Q: What does r2SCAN+SOC give for In6N2P3As (space group P3m1)?
A: The mean atomic volume is 22.6 Å^3/atom.

Task: estimate the r2SCAN+SOC result for Cu3 Sb1 Zn2 (space group #164).
Answer: mean atomic volume 15.0 Å^3/atom

Task: estimate the HISS result for Bi1 In2 P1 (space group #156).
Answer: mean atomic volume 30.9 Å^3/atom

Task: estimate the AM05 result for Ba1 Ca4 Cd1 (space group #123) (biaxial ε∥ = +3%, (001) plane).
Answer: mean atomic volume 37.9 Å^3/atom

Q: What does DFT-r2SCAN give for Mg5S4Se (space group R3m)?
A: The mean atomic volume is 23.4 Å^3/atom.

Q: What does PET-OMAD-S (machine-learned potential) give for Au2ZnSiTe4 (space group I-4)?
A: The mean atomic volume is 28.8 Å^3/atom.

Task: estimate the DFT-PBEsol result for Ba1 Cu1 Si2 (space group #166).
Answer: mean atomic volume 20.8 Å^3/atom

Task: estimate the vdW-DF2 result for LaTi2Ir2 (space group I4/mmm).
Answer: mean atomic volume 21.5 Å^3/atom

Task: estimate the DFT-r2SCAN result for trisilver arsenide (space group #59).
Answer: mean atomic volume 17.8 Å^3/atom

Task: estimate the r2SCAN+SOC result for Ag1 Al1 Ta1 (space group #129).
Answer: mean atomic volume 17.1 Å^3/atom

Task: estimate the DFT-HSE06 result for cubic Pt3Al (biaxial ε∥ = +1.6%, (110) plane).
Answer: mean atomic volume 14.9 Å^3/atom

Task: estimate the DFT-PBEsol result for Cd4 Se5 Te1 Zn2 (space group #156) (under 2 GPa pressure).
Answer: mean atomic volume 26.2 Å^3/atom

Q: What does DFT-r2SCAN give for Cd1 Mg1 O2 (space group #160) (under 8 GPa pressure)?
A: The mean atomic volume is 13.1 Å^3/atom.

Task: estimate the PET-OMAD-S (machine-learned potential) result for tetragonal tungstia (space group #130) (uniaxially strained by -1.5% along [110]).
Answer: mean atomic volume 13.4 Å^3/atom
Measurements on unstrained WO3 (P4/ncc) find a volume of 13.74 Å³/atom (diffraction).

Task: estimate the vdW-DF2 result for C6 Si1 Sn3 (space group #160).
Answer: mean atomic volume 14.4 Å^3/atom

Q: What does DFT-r2SCAN give for Au3 Ni1 (space group #123)?
A: The mean atomic volume is 15.7 Å^3/atom.